Calculated properties

| Compound | Space group | Method | Formation energy from the elements [eV/atom] | measured |
|---|---|---|---|---|
| NpN | Fm$\bar{3}$m, #225 | r²SCAN | -1.6 | formation enthalpy = -305 kJ/mol (298.15 K, assessed value, from vaporisation data near 2000 K, vapour pressure measurements) |
| Cs$_{2}$KNp$_{2}$O$_{7}$ | P2$_{1}$, #4 | r²SCAN | -2.8 | - |
| Ti$_{2}$Ga | P6$_{3}$/mmc, #194 | r2SCAN0 | -0.5 | formation enthalpy = -117 kJ/mol (by high-temperature direct synthesis calorimetry) |
| SmZnTl | P6$_{3}$/mmc, #194 | r²SCAN | -0.4 | - |